{"compound": "MgLi5Mn3Ni3", "space_group": "Imm2, #44", "method": "PBEsol", "computed band gap Eg [eV]": 0.00}
{"compound": "2H-TaSe2", "space_group": "P63/mmc", "system": "-1% uniaxial strain along [11-20]", "method": "OFR2", "density of electronic states g(E) within roughly 0.2 eV on either side of the Fermi level [states/eV per atom]": 0.814}
{"compound": "SrWF6", "space_group": "Fm-3m, #225", "method": "LDA", "density of electronic states g(E) within roughly 0.2 eV on either side of the Fermi level [states/eV per atom]": 1.877}
{"compound": "ErOH", "space_group": "F-43m, #216", "method": "PBEsol", "remark": "doubtful: the cell is unstable against strain in DFT", "C11 [GPa]": 147.6, "C12 [GPa]": 63.78, "C44 [GPa]": -226.6}
{"compound": "fergusonite LuTaO4", "space_group": "C2/c, #15", "system": "biaxial ε∥ = -0.5%, (001) plane", "experiment": "unstrained LuTaO4 (P2/c): volume = 11.92 Å³/atom (diffraction)", "method": "HSE06", "volume [Å3/atom]": 11.9}
{"compound": "Ag4Ba2SrCaBi4", "space_group": "C2/m, #12", "method": "r²SCAN", "crystallographic density Dx [g/cm3]": 7.475, "average nearest-neighbour interatomic distance [Å]": 3.065, "a [Å]": 19.58, "lattice parameter b [Å]": 4.929, "unit-cell edge length c [Å]": 8.540, "β angle of the conventional unit cell [°]": 115.8}
{"compound": "NaLa2TlSe4", "space_group": "P2/m, #10", "method": "PET-OMat-S (machine-learned potential)", "remark": "without LO-TO splitting", "ω_max(Γ) [cm-1]": 160}
{"compound": "Y4SeO2", "space_group": "R-3m, #166", "system": "biaxial ε∥ = +1%, (11-20) plane", "method": "optB88-vdW", "density of electronic states g(E) within roughly 0.2 eV on either side of the Fermi level [states/eV per atom]": 0.507}